First-principles data

- PtNiSi2 (space group Pmn21), In_Si center (site 2 of 2), 12.5% In doping: DFT (PBEsol) lattice constant a 3.519 Å, lattice constant b 5.408 Å, lattice constant c 5.867 Å, mean distance from the doped site to its 8 nearest neighbours 2.679 Å, change in volume per atom 3.794 %
- ZrSnS2Se2 (space group P3m1): PBE+D3(BJ) lattice constant a 3.726 Å, lattice constant c 11.86 Å
- Zn3SSeTe (space group P3m1), Sb substituting for Se (site 1 of 2), 1 in 6: r2SCAN meta-GGA lattice constant a 4.042 Å, lattice constant c 20.11 Å, mean distance from the doped site to its 4 nearest neighbours 2.547 Å, change in volume per atom 0.846 %
- AlB4P5 (space group Cm): DFT (PBE) lattice constant a 11.10 Å, lattice constant b 3.323 Å, lattice constant c 8.254 Å
- ordered Si0.5Ge0.5 (space group P-3m1): DFT (PBE) lattice constant a 3.953 Å, lattice constant c 19.57 Å
- Cd2ZnTe3 (space group P3m1): DFT (PBEsol) lattice constant a 4.481 Å, lattice constant c 11.03 Å
- TiTaNbC3 (space group P3m1), Mo substituting for Ta, 1 in 4: DFT-LDA lattice constant a 3.088 Å, lattice constant c 7.538 Å, mean distance from the doped site to its 6 nearest neighbours 2.182 Å, change in volume per atom -0.686 %
- Ge6Si (space group C2/m), P substituting for Ge (site 4 of 6), 1 in 36: r2SCAN meta-GGA lattice constant a 6.929 Å, lattice constant b 3.991 Å, lattice constant c 22.78 Å, mean distance from the doped site to its 4 nearest neighbours 2.394 Å, change in volume per atom 0.052 %
- AlSc2GaN4 (space group I4/mmm): DFT (PBEsol) lattice constant a 4.320 Å, lattice constant c 8.744 Å, density 4.937 g/cm³, mean distance to the nearest neighbour 2.130 Å, mean distance from Ga to its 6 nearest neighbours 2.205 Å
- ordered Ge0.5Si2.5N4 (space group I-4), O_N center (next to 1 Ge and 2 Si), 1 out of 16: DFT (PBEsol) lattice constant a 6.513 Å, lattice constant c 6.626 Å, mean distance from the doped site to its 3 nearest neighbours 1.884 Å, change in volume per atom 1.605 %
- In4NP2As (space group R3m): DFT (PBEsol) lattice constant a 4.030 Å, lattice constant c 39.88 Å, density 5.419 g/cm³, mean distance to the nearest neighbour 2.411 Å, shortest distance between two atoms 2.159 Å
- Pd, (001) film, about 10 Å thick: DFT (PBEsol) lattice constant a 2.738 Å, mean distance to the nearest neighbour 2.720 Å, height between the outermost atoms 7.668 Å
- Cu3Ni5 (space group I4/mmm), Mn_Cu center (next to 4 Cu and 8 Ni), 8.33% Mn doping: DFT (PBE) lattice constant a 5.033 Å, lattice constant c 7.119 Å, mean distance from the doped site to its 12 nearest neighbours 2.520 Å, change in volume per atom 0.319 %
- zinc-blende InSb (space group F-43m), Mg substituting for In, 1 in 16: r2SCAN meta-GGA lattice constant a 6.545 Å, mean distance from the doped site to its 4 nearest neighbours 2.799 Å, change in volume per atom -0.687 %
- Hf2Ti2C3N (space group R-3m): DFT (PBEsol) lattice constant a 3.142 Å, lattice constant c 30.68 Å
- ordered Ga0.8Al0.2Sb (space group R3m): DFT (PBE) lattice constant a 4.400 Å, lattice constant c 53.80 Å, density 5.053 g/cm³, mean distance to the nearest neighbour 2.691 Å, shortest distance between two atoms 2.688 Å
- ScInN2 (space group C2/m): r2SCAN meta-GGA lattice constant a 10.74 Å, lattice constant b 3.245 Å, lattice constant c 5.593 Å, density 6.486 g/cm³, mean distance to the nearest neighbour 2.264 Å, β of the conventional cell 99.35 °
- MoSSe (space group P3m1): PBE+D3(BJ) lattice constant a 3.211 Å, lattice constant c 24.80 Å; vs measured: MoSSe (P3m1): a = 3.25 Å (film, 1 layer, 13 K, STM height profile)
- MgCd3Zn2Te6 (space group P3m1), Cl_Te center (site 6 of 6), 1 out of 18: DFT (PBEsol) lattice constant a 4.491 Å, lattice constant c 22.10 Å, mean distance from the doped site to its 4 nearest neighbours 2.914 Å, change in volume per atom 0.647 %
- Pt3CuAl8 (space group Cmmm), Sn substituting for Al (next to 4 Pt), 1 in 16: DFT (PBEsol) lattice constant a 8.349 Å, lattice constant b 11.81 Å, lattice constant c 4.176 Å, mean distance from the doped site to its 4 nearest neighbours 2.617 Å, change in volume per atom 1.884 %
- scandium monosulphide, (001)-oriented slab, thickness t ≈ 8 Å: DFT (PBEsol) lattice constant a 3.637 Å, mean distance to the nearest neighbour 2.492 Å, height between the outermost atoms 5.495 Å
- magnesium scandium selenide (space group I41/amd), P_Se center, 1 out of 16: DFT (PBEsol) lattice constant a 7.782 Å, lattice constant c 11.19 Å, mean distance from the doped site to its 4 nearest neighbours 2.564 Å, change in volume per atom -0.644 %
- InSbTe3 (space group R3m), Br_Te center (next to 3 Sb), 8.33% Br doping: PBE+D3(BJ) lattice constant a 4.273 Å, lattice constant c 29.43 Å, mean distance from the doped site to its 3 nearest neighbours 3.031 Å, change in volume per atom 0.871 %
- HfZrNbN3 (space group I4mm): r2SCAN meta-GGA lattice constant a 3.178 Å, lattice constant c 13.64 Å
- ordered W0.5Mo0.5 (space group Pmmm), Zr_W center (next to 4 Mo and 4 W), 25% Zr doping: DFT (PBEsol) lattice constant a 3.171 Å, lattice constant b 4.482 Å, lattice constant c 9.039 Å, mean distance from the doped site to its 8 nearest neighbours 2.796 Å, change in volume per atom 3.373 %
- Sc3InGaN5 (space group Cm), Y_Sc center (site 3 of 3), 1 out of 9: DFT (PBEsol) lattice constant a 10.54 Å, lattice constant b 3.180 Å, lattice constant c 7.741 Å, mean distance from the doped site to its 6 nearest neighbours 2.311 Å, change in volume per atom 2.074 %
- ordered MgS0.5Te0.5 (space group P3m1): DFT-LDA lattice constant a 4.240 Å, lattice constant c 6.880 Å
- Ge5Si (space group P-3m1): r2SCAN meta-GGA lattice constant a 3.963 Å, lattice constant c 19.65 Å
- PbSiGe2 (space group Cm): DFT (PBE) lattice constant a 14.02 Å, lattice constant b 4.198 Å, lattice constant c 7.443 Å, density 5.846 g/cm³, mean distance to the nearest neighbour 2.516 Å, β of the conventional cell 99.33 °
- fcc thorium: r2SCAN meta-GGA lattice constant a 5.060 Å, density 11.90 g/cm³, mean distance to the nearest neighbour 3.578 Å, shortest distance between two atoms 3.578 Å; vs measured: a = 5.08 Å (fcc, 298 K), density = 11.6 g/cm³ (298 K)
- Mg3Cd3SeTe5 (space group P3m1): r2SCAN meta-GGA lattice constant a 4.555 Å, lattice constant c 22.27 Å
- Pt2Se3Te (space group P3m1): PBE+D3(BJ) lattice constant a 3.851 Å, lattice constant c 9.709 Å, density 10.05 g/cm³, mean distance to the nearest neighbour 2.569 Å, mean spacing of the layers 9.709 Å